Computed values

| Formula | Space group | Case | Functional | Remark | Result | experiment |
|---|---|---|---|---|---|---|
| monoclinic Bi2SeTe2 | Cm | - | r2SCAN meta-GGA | doubtful: it includes the strain energy of another functional's geometry | heat of formation -0.21 eV atom⁻¹ | Bi2SeTe2 (R-3m): formation enthalpy -101.6 kJ/mol, or -0.2106 eV/atom (powder, 298 K, EMF of concentration cells) |
| Sn | Pm-3m | - | GFN1-xTB (tight binding) | - | C11 263.0 GPa; C12 3.88 GPa; C44 -2.50 GPa | - |
| rhombohedral CoPd | R-3m | +0.75% uniaxial strain along [0001] | DFT (PBE) | - | mean lateral strain ε_lat -0.171 % | - |
| In5Ga3Se8 | P3m1 | +3.6% shear strain between [0001] and [1-100] | r2SCAN+D3(BJ) | - | elastic strain energy 0.948 meV per atom; shear component of the stress tensor 0.278 GPa | - |
| WCo3Si4 | R3 | - | DFT (PBEsol) | - | near-Fermi-level density of states (DOS, window half-width ≈ 0.2 eV) 0.743 states/eV per atom | - |
| Ni | Fm-3m | spins alternating (001) planes | DFT (PBE) | doubtful: the average over energy may be far from the value at the Fermi level itself, and can even change the other way | near-Fermi-level density of states (DOS, window half-width ≈ 0.4 eV) 2.114 states/eV per atom | - |
| hexagonal AuNa2NbO4 | P-6m2 | - | SCAN | doubtful: the k-mesh, or the interpolation on it, may be too coarse | near-Fermi-level density of states (DOS, window half-width ≈ 0.2 eV) 0.153 states/eV per atom | - |
| tetragonal ordered In0.5Ga0.25Al0.25N | I-4 | - | r2SCAN+rVV10 | - | calculated minimum direct band gap 1.363 eV | - |
| monoclinic CaCl5Ti | C2/c | +0.75% uniaxial strain along [001] | DFT (PBEsol) | - | longest Ti bond length in the first coordination shell 2.426 Å; mean lateral strain ε_lat -0.197 % | - |
| tetragonal CoNiSi4 | P4/mmm | - | AM05 | - | near-Fermi-level density of states (DOS, window half-width ≈ 0.2 eV) 0.181 states/eV per atom | - |
| monoclinic ordered GeS0.5Se0.25Te0.25 | Pm | - | DFT-LDA | - | direction-averaged hole mass mh (harmonic mean) 0.752 m0 | - |
| orthorhombic ordered NiGe0.5Si0.5 | Pmn21 | +3% uniaxial strain along [100] | DFT (PBE) | - | cell volume per atom 13.0 Å3/atom | - |
| NiCoPt2 | Cmmm | - | DFT (PBEsol) | - | longest Ni bond length in the first coordination shell 2.672 Å | - |
| monoclinic Au2FeO4Sc | C2/m | - | DFT (PBE) | - | maximum atom-resolved spin moment 3.815 Bohr magnetons | - |
| monoclinic Cd3GeIn2O8 | Cm | -1% uniaxial strain along [100] | DFT-LDA | - | lattice parameter along the a axis 17.81 Å; unit-cell edge length b 3.363 Å; lattice constant c 6.173 Å; ρ 6.938 g/cm^3; mean nearest-neighbour distance 2.018 Å; distance from oxygen to the closest atom in its first coordination shell 1.763 Å | - |
| tetragonal BrCs3I2 | P4/mmm | +1% biaxial strain in the (001) plane | DFT-LDA | - | direction-averaged hole mass mh (harmonic mean) 1.065 m0; elastic strain energy 0.969 meV per atom; avg. in-plane stress (+ = tension) 0.374 GPa | - |